1. α-lithium aluminium oxide, -0.75% biaxial strain parallel to (0001): MACE-MPA-0 (machine-learned potential) volume 8.2 Å³ per atom; vs observed: unstrained LiAlO2 (P41212): volume = 10.52 Å³/atom (diffraction)
2. Ti2Nb [P-3m1, no. 164]: WC density of states within about 0.2 eV of the Fermi level 1.368 states/eV per atom
3. Pb2AlNbO6 [P4/mmm], +2% biaxial strain in the (100) plane: DFT (PBE) lattice constant c 8.049 Å, density 8.139 g/cm³, mean distance to the nearest neighbour 2.118 Å, shortest distance from Nb to its first shell of neighbours 1.966 Å, longest distance from Nb to its first shell of neighbours 2.032 Å, strain normal to the (100) plane -1.332 %
4. lacunar spinel Mo4GaSe8: DFT (PBEsol) volume 20.2 Å³ per atom; vs observed: volume = 20.17 Å³/atom (100 K, diffraction)
5. NbMo3C2N2 [Pm], -0.8% biaxial strain in the (010) plane: PET-MAD-S 1.6 (machine-learned potential) volume 10.5 Å³ per atom
6. ordered Hf0.5Ti0.5Si [R-3m, no. 166]: TPSS density of states within about 0.2 eV of the Fermi level 0.243 states/eV per atom, mean Fermi velocity 3.995 10⁵ m/s
7. ordered Mg0.75Zn0.25O [Cmmm, no. 65]: rigid-ion Morse (force field) (remark: without LO-TO splitting) highest zone-center phonon 704 cm⁻¹
8. Ba2ZrPbO6 [P4/mmm], +2.4% biaxial strain in the (001) plane: DFT (PBEsol) lattice constant a 4.333 Å, lattice constant c 8.317 Å, density 7.114 g/cm³, mean distance to the nearest neighbour 2.288 Å, shortest distance from Pb to its first shell of neighbours 2.126 Å, longest distance from Pb to its first shell of neighbours 2.167 Å
9. HfW5CN5 [P3m1]: DFT (LDA) density of states within about 0.4 eV of the Fermi level 0.373 states/eV per atom
10. Hg4Cr2As3I3 [Pm, no. 6], -1.5% biaxial strain parallel to (100): DFT (PBEsol) longest distance from Hg to its first shell of neighbours 3.338 Å, strain normal to the (100) plane 1.861 %
11. CsNiCrF6 [Imma, no. 74]: PBE+U volume 15.9 Å³ per atom
12. TaHfSe4 [P-6m2], on the lattice of TaMoSe4: PBE+D3(BJ) mean distance to the nearest neighbour 2.597 Å, mean distance from the Hf site to its 6 nearest neighbours 2.616 Å
13. Ni4SiGe3 [Pm], +1.5% uniaxial strain along [100], other dimensions held: DFT (PBE) mean distance to the nearest neighbour 2.349 Å, shortest distance from Ge to its first shell of neighbours 2.357 Å, longest distance from Ge to its first shell of neighbours 2.866 Å
14. EuPt2S2Se [P41212, no. 92]: PBE+U volume 27.1 Å³ per atom
15. Zr5TiN6 [C2/m], +1.5% uniaxial strain along [001]: PET-OMat-S (machine-learned potential) energy relative to the unstrained cell 2.450 meV/atom, uniaxial stress, positive in tension 4.435 GPa
16. Sn5O6 [P21/c, no. 14]: PBE+D3(BJ) lattice constant a 13.43 Å, lattice constant b 4.883 Å, lattice constant c 5.863 Å, density 5.961 g/cm³, mean distance to the nearest neighbour 2.093 Å, β of the conventional cell 92.58 °